Ni4GeSi (P4/mmm) by DFT-PBEsol → ρ<sub>calc</sub> 7.388 g/cm^3, average nearest-neighbor distance 2.285 angstrom, a 3.623 angstrom, c 5.745 angstrom, ⟨d<sub>NN</sub>⟩ (Ni site, 4-fold coordination) 2.312 angstrom
CuAu-type AgInS<sub>2</sub> by BEEF-vdW → formation enthalpy -0.47 eV/atom
Sb<sub>4</sub>Si<sub>3</sub> (P6<sub>3</sub>/m) by BEEF-vdW → formation enthalpy 0.42 eV/atom
BaRhIrSi2 (I-4m2) by PET-OMat-S (machine-learned potential) → formation enthalpy -0.83 eV/atom
CdO<sub>4</sub>Sn<sub>3</sub> (Amm2), +2% (001) biaxial strain, out-of-plane dimension fixed by rVV10 → frequency of the lowest Γ-point optical mode (negative values denote imaginary frequencies) 63.27 1/cm
Sr2AsBr (R-3m) by WC → frequency of the lowest Γ-point optical mode (negative values denote imaginary frequencies) 70.85 1/cm
CdMg<sub>2</sub>S<sub>4</sub>Zn (P-4m2) by DFT-PBEsol → frequency of the lowest Γ-point optical mode (negative values denote imaginary frequencies) 52.39 1/cm, ε<sub>∞</sub> (isotropic average) 5.065, n<sub>∞</sub> (orientational average) 2.251, signed birefringence (n<sub>ε</sub> − n<sub>ω</sub>) -0.022
Li<sub>2</sub>N<sub>2</sub>Sn (P-3m1) by HSEsol → theoretical bandgap energy 3.14 eV
SiTe2 (C2/c) by rVV10 (remark: doubtful: it relaxed to a cell whose proportions differ from the given one's by over 8%) → highest Γ-point phonon frequency of the simulation cell 380.0 1/cm
MnGe2I6 (C2/m), on the lattice of MgGe2I6 by hybrid DFT (HSE06) → maximum atom-resolved spin moment 4.540 Bohr magnetons
AlGa<sub>2</sub>PSb<sub>2</sub> (I-4m2) by DFT-PBEsol → volume 25.7 Å3/atom
Co<sub>2</sub>GaGe (Fm-3m) by DFT-PBEsol → C12 152.0 GPa, C44 60.22 GPa, maximum atom-resolved spin moment 0.641 Bohr magnetons, Hill-averaged Poisson ratio 0.358, aggregate compressional wave velocity V<sub>P</sub> 5.416 km/s, transverse sound velocity v<sub>t</sub> of the polycrystalline aggregate 2.545 km/s
As<sub>2</sub>GaIn<sub>3</sub>N<sub>2</sub> (P3m1) by DFT-PBEsol (remark: without LO-TO splitting) → highest Γ-point phonon frequency 518 1/cm
delafossite ScCuO2 (R-3m), -1.6% uniaxial strain along [1-100] by DFT-PBEsol (remark: without LO-TO splitting) → highest Γ-point phonon frequency 695 1/cm
Sn2TiS2Se4 (P-3m1), +3% biaxial strain in the (0001) plane by CAM-B3LYP → theoretical minimum direct energy gap 3.417 eV
Ag2ZnSiS4 (Pmn21), +2% biaxial strain in the (001) plane, other dimensions held by DFT (r2SCAN) → static ε<sub>r</sub> 9.0
B<sub>2</sub>GeNb<sub>4</sub>Sn (P-6m2) by DFT-PBEsol → frequency of the lowest Γ-point optical mode (negative values denote imaginary frequencies) 90.20 1/cm, phonon-limited basal-plane resistivity at 300 K 27.04 μΩ·cm, phonon resistivity ρ<sub>ph</sub> parallel to c at T = 300 K 29.86 μΩ·cm, λ 0.348, electronic mean free path ℓ at 300 K 6.385 nm
K2NiF4-type Ba<sub>2</sub>O<sub>4</sub>Sn, -0.8% equibiaxial strain in (001) by DFT-PBEsol → volume 16.0 Å3/atom [experiment: unstrained Ba2O4Sn (I4/mmm): volume 16.17 Å³/atom (diffraction)]
half-Heusler AuMgSn by DFT (r2SCAN) → density of electronic states g(E) within roughly 0.2 eV on either side of the Fermi level 0.336 states/eV per atom, Fermi-surface average of v<sub>F</sub> 10.36 10⁵ m/s, direction-averaged Drude plasma frequency 6.747 eV, ρ<sub>0λ</sub> averaged over transport directions 12.12 10⁻¹⁶ Ω m²
Cl<sub>6</sub>Na<sub>2</sub>Ti (P-3m1) by r²SCAN+SOC → theoretical bandgap energy 2.31 eV
CsK3S2 (P-4m2) by hybrid DFT (HSE06) → theoretical bandgap energy 2.90 eV
Cd<sub>4</sub>S<sub>6</sub>SeZn<sub>3</sub> (R3m), +0.5% equibiaxial strain in (0001) by DFT (r2SCAN) → volume 23.4 Å3/atom
GaN<sub>2</sub>Sc (C2/m) by SevenNet-0 (machine-learned potential) → formation enthalpy -1.02 eV/atom
ZrTi2Ru (P4mm) by DFT (r2SCAN) → formation enthalpy -0.33 eV/atom
Au<sub>3</sub>CsSe<sub>2</sub> (P-3m1) by DFT (r2SCAN) → frequency of the lowest Γ-point optical mode (negative values denote imaginary frequencies) 35.20 1/cm
MgO by optB88-vdW → volume 9.7 Å3/atom [experiment: volume 9.35 Å³/atom (300 K, diffraction)]
Cu2IrAg (P4/mmm) by hybrid DFT (HSE06) (remark: doubtful) → Fermi-surface average of v<sub>F</sub> 6.034 10⁵ m/s
CsNa2SbS4 (I-42m) by DFT-PBEsol → bulk modulus K 21 GPa
BeCu<sub>2</sub>PbSe<sub>4</sub> (I-42m) by WC → density of electronic states g(E) within roughly 0.2 eV on either side of the Fermi level 0.387 states/eV per atom
PdPtSb<sub>2</sub>Sr<sub>2</sub> (Pc) by DFT-PBEsol → formation enthalpy -0.92 eV/atom
B<sub>2</sub>LuY (P-1) by hybrid DFT (HSE06) → formation enthalpy -0.44 eV/atom
Pt6InAl (P4/mmm) by hybrid DFT (HSE06) → volume 15.3 Å3/atom